DFT results

According to HSE06@PBE, an ultrathin sheet of SnSSe (uniaxial ε = +1.2% along the shortest lattice translation) (remark: doubtful) has a VBM depth below vacuum of 6.89 eV. According to GLLB-SC, W2Mo2S3Se5 (P3m1) (biaxially strained by -1.6% in the (0001) plane) has a calculated VBM–CBM gap of 0.91 eV. At the PBE level, Hf2Ti2C3N (R-3m) (+3% uniaxial strain along [0001]) shows a ⟨ε_⊥⟩ of -0.531 %. At the SevenNet-l3i5 (machine-learned potential) level, Cr3NiAs4 (P-3m1) shows an elastic modulus C44 of 64.44 GPa, a Poisson's ratio (Hill) of 0.322, a longitudinal wave velocity of the polycrystalline aggregate of 4.970 km/s, a transverse sound velocity v_t of the polycrystalline aggregate of 2.546 km/s and a Debye temperature (elastic) of 338.2 K. At the PET-OMat-S (machine-learned potential) level, PdPt3Ge4 (Pm) shows a min. optical phonon freq. at Γ (imag. as negative) of 44.15 1/cm. According to HSE06@PBE, Mg3Cd4SeTe6 (Cm) has a calculated minimum direct energy gap of 2.017 eV. According to PBEsol, TiMo (Cmmm) (+1.12% shear strain between [100] and [010]) has an electronic DOS in a window of about ±0.2 eV centered on the Fermi energy of 1.144 states/eV per atom, a ⟨v_F⟩ of 4.627 10⁵ m/s, a strain-induced change in total energy of 0.294 meV/atom and a τ of 0.560 GPa. According to PBEsol, an ultrathin sheet of YCl3 has a CBM effective mass of 2.15 m_0. According to Stillinger-Weber (force field), an ultrathin sheet of Mo2SSe3 (uniaxial ε = +3.2% along the shortest lattice translation) has a strain-induced change in total energy of 9.286 meV/atom and a uniaxial stress (tension positive) of 2.964 N/m. According to r²SCAN, ScAl3C3 (P-6m2) has an atomic volume of 13.4 Å3/atom. Measurements on ScAl3C3 (P63/mmc) find a volume of 11.68 Å³/atom (diffraction). According to r²SCAN+D3(BJ), In2SeS (P-6m2) has a length of lattice vector a of 3.946 Å, a lattice constant c of 16.64 Å, a mass per unit volume of 5.043 g/cm3, a mean nearest-neighbour (NN) spacing of 2.583 Å, a minimum distance from Se to its nearest neighbors of 2.626 Å and a largest Se–ligand distance in the first coordination shell of 2.626 Å. According to PBEsol, GaAlSb2 (P3m1) has a min. optical phonon freq. at Γ (imag. as negative) of 40.69 1/cm. At the PW91 level, Ge2SiN4 (Pm) (remark: doubtful: it includes the strain energy of another functional's geometry) shows a formation enthalpy of -0.31 eV atom⁻¹. At the PBE level, Ti2NbN3 (Immm) (biaxially strained by +2% in the (100) plane) shows an atomic volume of 10.3 Å3/atom. According to PET-OMat-S (machine-learned potential), Mo2CoNi (P4/mmm) has a formation enthalpy of 0.18 eV atom⁻¹. At the optB88-vdW level, InGaSe2 (P3m1) shows a CBM effective mass of 0.10 m_0. At the r²SCAN level, LaPbAlTiO6 (P42/mmc) (biaxially strained by -3% in the (001) plane) shows a calculated VBM–CBM gap of 2.37 eV. According to MACE-MPA-0 (machine-learned potential), Li2PbTa2O7 (I4/mmm) has a min. optical phonon freq. at Γ (imag. as negative) of -66.36 1/cm. At the PBE level, LuAuSn (P63mc) (P = 6 GPa) shows a DOS at the Fermi level of 0.149 states/eV per atom. According to PBEsol, PbS (Fm-3m) (keeping the PbSe lattice) has a compression modulus of 38 GPa. In experiments on unstrained PbS (galena, Fm-3m), the bulk modulus is 59.3 GPa (single crystal, 298 K, from single-crystal elastic constants). At the PBE+U level, Sr2FeSbO6 (C2/m) shows a length of lattice vector a of 9.803 Å, a unit-cell edge length b of 5.664 Å, a lattice constant c of 5.701 Å and a lattice angle β of the conventional cell of 125.5 degrees. According to PBE+D3(BJ), Mo4S5Se3 (P3m1) (biaxially strained by +1% in the (0001) plane) (remark: doubtful) has an average ε_∞ of 13.67 and a directionally averaged long-wavelength refractive index of 3.697. At the PBE level, Cu6Hg3As4S12 (R3) (under uniaxial strain of +0.5% in the [0001] direction) (remark: doubtful: the gap is so narrow that the bands may be inverted) shows a CBM effective mass of 0.08 m_0. At the SCAN level, Li6CdO4 (P42/nmc) (on the lattice of Li6ZnO4) shows a harmonic mean of the directional hole effective masses of 1.931 m_0.